First-principles data

crystal & space group & system & method & result & lab value \\
\hline
Mg2AsI & R3m & uniaxial strain ∥ [11-20]: -3% & GW (G₀W₀@PBEsol) & calculated minimum direct band gap 1.454 eV & - \\
Zn2Cd4SeTe5 & Pmm2 & - & r²SCAN & maximum first-shell Cd–neighbour separation r_max 2.825 Å & - \\
NaCl-type RbBr & - & - & GGA-PBE & directionally averaged hole effective mass (harmonic mean) 1.553 m_0 & - \\
forsterite (Mg2SiO4) & - & at 1.5 GPa & GGA-PBEsol & calculated energy band gap 4.78 eV & Mg2SiO4 (forsterite, Pnma) at ambient pressure: band gap 7.8 eV \\
SnSi5C6 & P31m & - & GGA-PBEsol & cell volume per atom 11.1 Å^3/atom & - \\
SnCuAg & P3m1 & - & MACE-MPA-0 (machine-learned potential) & cell volume per atom 19.1 Å^3/atom & - \\
D023 ZrAl3 & I4/mmm & - & optB86b-vdW & cell volume per atom 17.3 Å^3/atom & volume 17.28 Å³/atom (diffraction) \\
VWN2 & Pmm2 & -2.4% uniaxial strain along [001], other dimensions held & r²SCAN & mean nearest-neighbour distance 2.098 Å; minimum first-shell coordination distance d_min of V 2.087 Å; maximum first-shell V–neighbour separation r_max 2.107 Å & - \\